Compound  Space group  System  Theory  Remark  Result  observed
Rb2NaAgTiTe4  No. 21  -  r²SCAN  doubtful  ε_∞ (isotropic average) 4.938; directionally averaged long-wavelength refractive index 2.222  -
rutile GeO2  -  -  SOGGA11  -  cell volume per atom 9.5 Å^3/atom  volume 9.26 Å³/atom (diffraction)
Cd3Zn3SeTe5  P3m1  at 1.5 GPa  HSE  -  lowest Γ-point phonon frequency excluding acoustic modes (imaginary reported as negative) 20.23 1/cm  -
ZrPtSSe3  No. 6  -  HISS  -  calculated bandgap energy 0.99 eV  -
Zr2Ir  I4/mmm  -  PET-MAD-S 1.6 (machine-learned potential)  -  lowest Γ-point phonon frequency excluding acoustic modes (imaginary reported as negative) 121.3 1/cm  -
Hf-Cu-Zn-Al compound HfCu4ZnAl2  No. 123  -  GGA-PBEsol  -  formation enthalpy -0.22 eV/atom  -
Nb-Cu compound Nb7Cu  No. 123  in the Nb7Au lattice  r²SCAN  -  lowest Γ-point phonon frequency excluding acoustic modes (imaginary reported as negative) 81.87 1/cm  -
cadmium lanthanum nitride CdLa2N2  No. 139  -  r²SCAN  -  (ρλ)_c 16.22 10⁻¹⁶ Ω m²  -
MoGeSi  Imm2  on the lattice of TiGeSi  HSE  -  calculated bandgap energy 0.00 eV  -
Y-Sc-Cu-In compound YScCuIn  No. 216  -  LDA  doubtful: it includes the strain energy of another functional's geometry  formation enthalpy -0.31 eV/atom  -
Cu2ZnGeSeSTe2  No. 8  -  r²SCAN  -  lowest Γ-point phonon frequency excluding acoustic modes (imaginary reported as negative) 57.72 1/cm  -
Mn-Ni compound MnNi5  No. 65  in the TaNi5 lattice  AM05  -  net magnetic moment μ 1.06 μB/atom  -